Within PBEsol, EuGe2-type barium disilicide (+1.5% (101̄0) biaxial strain) is found to have a theoretical electronic band gap of 0.0 eV. In the lab, unstrained BaSi2 (Pnma) shows a band gap of 1.3 eV.
RbIF2 (space group P63/mmc) (on the lattice of CsIF2) was studied in DD-r2SCANH+SOC, where its theoretical electronic band gap equals 6.1 eV.
Within HISS, monoclinic Sr₂LaNbO₆ (space group No. 12) (in the Ba₂LaNbO₆ lattice) is found to have a theoretical electronic band gap of 5.3 eV.
Within SG4, Mg2La3Sn (space group Cmmm) is found to have a theoretical electronic band gap of 0.0 eV.
In3AlAs3Sb (space group Pmm2) (at 2 GPa) was studied in N12-SX, where its theoretical electronic band gap equals 0.7 eV.
beta-silicon nitride (+2% axial strain along [0001] at fixed cross-section) was studied in mBJ, where its theoretical electronic band gap equals 5.4 eV. In the lab, unstrained Si3N4 (amorphous) shows a band gap of 5.0 eV (stoichiometric).
tetragonal GaAl₄P₂As₃ (space group No. 119) (uniaxial [110] strain of -1.5%) was studied in HISS, where its theoretical electronic band gap equals 2.3 eV.
Within r2SCAN, trigonal LiZrSe₂ (space group No. 164) (uniaxial [0001] strain of -0.75%) is found to have a theoretical electronic band gap of 0.0 eV.
Within rSCAN, Mg6La4CuAg (space group Fmm2) is found to have a theoretical electronic band gap of 0.0 eV.
Within r2SCAN+rVV10, orthorhombic manganese metasilicate (space group No. 51) (remark: not the ground state) is found to have a theoretical electronic band gap of 1.1 eV.
Within HISS, AgAuSn4Bi6 (space group P1) is found to have a theoretical electronic band gap of 0.0 eV.
Within LDA, V2InC (space group P63/mmc) is found to have a theoretical electronic band gap of 0.0 eV.
hexagonal CsAgTe (space group No. 194) was studied in HSEsol, where its theoretical electronic band gap equals 1.4 eV.
Within HSE06, hexagonal TiTaInC (space group No. 187) (in the TiVInC lattice) is found to have a theoretical electronic band gap of 0.0 eV.
Within r2SCAN+rVV10, triclinic Ag₂In₂SeSTe₂ (space group No. 1) is found to have a theoretical electronic band gap of 0.5 eV.
Within HSE06, hexagonal Ti₄InGeN₂ (space group No. 187) is found to have a theoretical electronic band gap of 0.0 eV.
Within evGW0@r2SCAN, delta-GaSe (space group P63mc) (+2% uniaxial strain along [11-20]) is found to have a theoretical electronic band gap of 1.7 eV. As measured, GaSe (P63mc) has a band gap of 3.5 eV (film, 1 layer, 77 K, scanning tunnelling spectroscopy).
tetragonal strontium bromide (space group No. 136) (in the CaBr₂ lattice) was studied in HSE06, where its theoretical electronic band gap equals 6.0 eV.
Within HSE06, trigonal Mg₂Cd₂SSe₃ (space group No. 156) (-1% (112̄0) biaxial strain) is found to have a theoretical electronic band gap of 2.3 eV.
ilmenite-type ZnMnO₃ was studied in evGW@r2SCAN, where its theoretical electronic band gap equals 4.2 eV.
Within rVV10, orthorhombic CuGeO3 (space group Pmma) (remark: not the ground state; doubtful: the gap is so narrow that the bands may be crossed or inverted) is found to have a theoretical electronic band gap of 0.1 eV. Experiment gives it a band gap of 3.5 eV (orthorhombic chain germanate, optical absorption).
Ba2MgS3 (space group Immm) was studied in DD-r2SCANH, where its theoretical electronic band gap equals 3.6 eV.
orthorhombic calcium peroxide (space group No. 71) was studied in HSE06, where its theoretical electronic band gap equals 4.2 eV.
ilmenite NiTiO3 (space group R-3) (-1.5% uniaxial strain along [0001], other dimensions held) was studied in PBEsol+U (remark: not the ground state), where its theoretical electronic band gap equals 3.1 eV.